1. Hg3ZnSe3Te in Pm: Stillinger-Weber (force field) bulk modulus 53 GPa
2. Ba₇Y₃O₂ in No. 65, in the unit cell of Ba₇In₃O₂: SevenNet-l3i5 (machine-learned potential) bulk modulus 27 GPa
3. Pt8Ag in I4/mmm: SevenNet-l3i5 (machine-learned potential) bulk modulus 199 GPa
4. SrPb₂N₂ in No. 164: DFT (PBEsol) bulk modulus 46 GPa
5. NbVPd₁₀ in No. 12: PET-OMat-S (machine-learned potential) bulk modulus 167 GPa
6. CuSnBi in No. 215: PET-OMat-S (machine-learned potential) bulk modulus 55 GPa
7. CS₂ (carbon disulfide) in No. 205: rVV10 bulk modulus 9 GPa
8. MgCdZnPbS₄ in No. 82: PET-OMAD-S (machine-learned potential) bulk modulus 55 GPa
9. Mo₂Ta₂S₅Te₃ in No. 156: rVV10 bulk modulus 50 GPa
10. ScAl4N5 in Imm2: r2SCAN meta-GGA bulk modulus 195 GPa
11. NbAuGa in No. 194: PET-MAD-S 1.6 (machine-learned potential) bulk modulus 174 GPa
12. ZrMo₃ in No. 225, in the unit cell of TiMo₃: EAM (force field) bulk modulus 277 GPa
13. Tl₂Se₅ in No. 12: PET-MAD-S 1.6 (machine-learned potential) bulk modulus 24 GPa
14. CaNiPH in No. 186: MACE-MPA-0 (machine-learned potential) bulk modulus 76 GPa
15. NaLi₂IrH₆ in No. 164: SG4 bulk modulus 25 GPa
16. Ti5Pt4NiGe5 in R3m: PET-OMat-S (machine-learned potential) bulk modulus 151 GPa
17. Li₄MnVP₃O₁₂ in No. 1: PET-OMat-S (machine-learned potential) bulk modulus 81 GPa
18. LaH₂I in No. 166: PBEsol+D3(BJ) bulk modulus 41 GPa
19. BaSrZn₆In in No. 164, ordered P3̄m1 structure with 100% unlike-atom pairs: PET-OMat-S (machine-learned potential) bulk modulus 37 GPa
20. Ga4SbN3 in P63mc: DFT (PBEsol) bulk modulus 112 GPa
21. TiCoGe in No. 186: r2SCAN meta-GGA bulk modulus 165 GPa
22. Fe₂CrCSn in No. 123: DFT (PBEsol) bulk modulus 198 GPa
23. Fe₆CdSi in No. 166: PET-OMat-S (machine-learned potential) bulk modulus 51 GPa
24. Mn₃FeCo₂ in No. 123: MACE-MPA-0 (machine-learned potential) bulk modulus 150 GPa
25. In₂AgSb in No. 123: HSE06 hybrid DFT bulk modulus 51 GPa
26. Au₃Sb in No. 221: r2SCAN meta-GGA bulk modulus 119 GPa
27. Cu3N in Pm-3m: PET-OMat-S (machine-learned potential) bulk modulus 123 GPa; vs lab value: bulk modulus 114 GPa (powder, synchrotron X-ray diffraction in a diamond anvil cell)
28. Ta2Co3Al3 in P4mm: MACE-MPA-0 (machine-learned potential) bulk modulus 162 GPa
29. AgPt7 in R-3m: EAM (force field) bulk modulus 233 GPa
30. Ba₅YN₆ in No. 12: MACE-MPA-0 (machine-learned potential) bulk modulus 52 GPa
31. ordered Sn₀.₃Si₀.₇ in No. 8: PET-OMat-S (machine-learned potential) bulk modulus 66 GPa
32. VIr in No. 123, in the unit cell of VCu: DFT (PBEsol) bulk modulus 480 GPa